Computed values

We ran AM05 on Al2B6N5P3 in P3m1 (+1% uniaxial strain along [1-100]) and found that its theoretical E$_g$^dir is 0.919 eV.
When KTaO2 in P63/mmc is calculated with HSE06, the theoretical E$_g$^dir is 2.174 eV.
When tetragonal Tl$_3$SeO$_4$F in I4/mcm (at the lattice parameters of K$_3$SeO$_4$F) is calculated with HSE06@PBE, the theoretical E$_g$^dir is 3.785 eV.
We ran RS-DDH on WZ InP ((10$\bar{1}$0) biaxial strain, ε = -1.6%) and found that its theoretical E$_g$^dir is 1.316 eV. In experiments on InP (P63mc), the band gap is 1.42 eV (nanostructure, 300 K, photoluminescence).
When tetragonal CBr$_4$ in I$\bar{4}$2m (under 3 GPa pressure) is calculated with r2SCAN, the theoretical E$_g$^dir is 2.855 eV.
When BaC2 in C2/m is calculated with HSE06@PBE, the theoretical E$_g$^dir is 3.708 eV.
We ran HSE06@PBE on Ga5AlP2As4 in Pmm2 (+5.4% shear strain between [010] and [001]) and found that its theoretical E$_g$^dir is 1.638 eV.
When monoclinic HfPt$_2$S$_2$Se$_4$ in Cm is calculated with rev-vdW-DF2, the theoretical E$_g$^dir is 0.670 eV.